First-principles data

## Hf2FeAl in P4/mmm, spins parallel
PBEsol+SOC results
magnetic moment: 0.22 μB per atom

## Cs2InBiBr6 in Fm-3m, +2% biaxial strain in the (001) plane, other dimensions held
hybrid DFT (HSE06) results
CBM effective mass: 0.23 m_0

## Mo7Co6 in R-3m, +4.5% uniaxial strain along [1-100]
DFT (r2SCAN) results
lattice parameter c: 25.40 Å
D_calc: 9.967 g/cm^3
average nearest-neighbor distance: 2.449 Å
shortest Co–neighbor distance in the first coordination shell: 2.297 Å
longest Co bond length in the first coordination shell: 2.975 Å
average transverse strain: -1.267 %

## SbCl5 in P6_3/mmc, at 1 GPa
PET-OMAD-S+D3(BJ) (machine-learned potential) results
volume: 27.1 Å³/atom
observed: SbCl5 (P63/mmc) at ambient pressure: volume 31.50 Å³/atom (diffraction)

## D019 WCo3 in P6_3/mmc
DFT (r2SCAN) results
volume: 11.4 Å³/atom
observed: volume 11.69 Å³/atom (diffraction)

## HfTa2S2Se4 in P3m1, +1.5% biaxial strain in the (0001) plane
rev-vdW-DF2 results
volume: 23.2 Å³/atom

## Ru2PtNiAl4 in P4mm
DFT (r2SCAN) results
length of lattice vector a: 3.016 Å
lattice parameter c: 11.58 Å
D_calc: 8.886 g/cm^3
average nearest-neighbor distance: 2.534 Å

## IrRh6Zn in P4/mmm
r²SCAN+SOC results
volume: 13.8 Å³/atom